Simulation summary

samarium disilicate (space group P2_1/c) was studied in r2SCAN shifted to the HSE06 gap, where its refractive index at 589 nm (along b) equals 1.81, its refractive index at 589 nm (at 28° from a) equals 1.82 and its refractive index at 589 nm (at 46° from c) equals 1.84. As measured, Sm2Si2O7 (phase not stated) has a refractive index of 1.765 (at 589 nm, least principal value).
La2YAuTe5 (space group Cmc2_1) was studied in r2SCAN shifted to the HSE06 gap + SOC, where its refractive index at 589 nm (along a) equals 3.85, its refractive index at 589 nm (along b) equals 4.01 and its refractive index at 589 nm (along c) equals 3.96.
RhOF (space group P2_1) was studied in r2SCAN shifted to the HSE06 gap, where its refractive index at 589 nm (at 33° from c) equals 2.39, its refractive index at 589 nm (at 30° from a) equals 3.54 and its refractive index at 589 nm (along b) equals 2.83.
Within r2SCAN shifted to the HSE06 gap, lead tetragermanate (space group C2) is found to have a refractive index at 589 nm (at 16° from c) of 1.87, a refractive index at 589 nm (along b) of 1.92 and a refractive index at 589 nm (at 40° from a) of 1.93. Experimentally, PbGe4O9 (otjisumeite) has a refractive index of 1.92 (single crystal, at 589 nm, least principal value).
Na2AgInF6 (space group R3) was studied in r2SCAN shifted to the HSE06 gap, where its refractive index at 589 nm (across c) equals 1.48 and its refractive index at 589 nm (along c) equals 1.47.
Mg5O(OH)8 (space group P-3m1) was studied in r2SCAN+rVV10 shifted to the HSE06 gap, where its refractive index at 589 nm (across c) equals 1.58 and its refractive index at 589 nm (along c) equals 1.61.
Within r2SCAN+U shifted to the HSE06 gap, LiMo6Cl13 (space group P-1) is found to have a refractive index at 589 nm (at 46° from a) of 2.38, a refractive index at 589 nm (at 35° from b) of 2.40 and a refractive index at 589 nm (at 42° from c) of 2.41.
Within r2SCAN+U shifted to the HSE06 gap, SrV4O10 (space group P-1) is found to have a refractive index at 589 nm (at 6° from c) of 2.26, a refractive index at 589 nm (at 6° from b) of 2.27 and a refractive index at 589 nm (perpendicular to the bc plane) of 2.72.
Within r2SCAN shifted to the HSE06 gap, Li2HgS2 (space group C2/m) is found to have a refractive index at 589 nm (along b) of 1.89, a refractive index at 589 nm (at 7° from a) of 2.00 and a refractive index at 589 nm (nearly perpendicular to the ab plane) of 2.55.
Within r2SCAN+rVV10 shifted to the HSE06 gap, C24H22CuN4O10S2 (space group P-1) is found to have a refractive index at 589 nm (at 44° from b) of 1.54, a refractive index at 589 nm (at 44° from c) of 1.89 and a refractive index at 589 nm (at 51° from a) of 2.01.
Within r2SCAN shifted to the HSE06 gap, Tutton salt Tl2Zn(SO4)2·6H2O is found to have a refractive index at 589 nm (at 51° from c) of 1.65, a refractive index at 589 nm (along b) of 1.66 and a refractive index at 589 nm (at 35° from a) of 1.67. In the lab, it shows a refractive index of 1.61 (powder, at 589 nm, middle principal value, grain immersion in white light).
Within r2SCAN+rVV10 shifted to the HSE06 gap, C13H20N2O5 (space group C2/c) is found to have a refractive index at 589 nm (at 18° from c) of 1.58, a refractive index at 589 nm (along b) of 1.67 and a refractive index at 589 nm (at 46° from a) of 1.71.
Within r2SCAN+rVV10 shifted to the HSE06 gap, Rb2PbI2Br2 (space group I4/mmm) is found to have a refractive index at 589 nm (across c) of 2.11 and a refractive index at 589 nm (along c) of 2.09.
ZnIn2SnP4 (space group I-42m) was studied in r2SCAN shifted to the HSE06 gap, where its refractive index at 589 nm (across c) equals 3.54 and its refractive index at 589 nm (along c) equals 3.52.
CaSc2S4 (space group Cmcm) was studied in r2SCAN shifted to the HSE06 gap, where its refractive index at 589 nm (along a) equals 2.80, its refractive index at 589 nm (along b) equals 2.76 and its refractive index at 589 nm (along c) equals 2.74.
K2Y2ZrS6 (space group C2/m) was studied in r2SCAN+rVV10 shifted to the HSE06 gap, where its refractive index at 589 nm (perpendicular to the ab plane) equals 2.23, its refractive index at 589 nm (along a) equals 2.44 and its refractive index at 589 nm (along b) equals 2.45.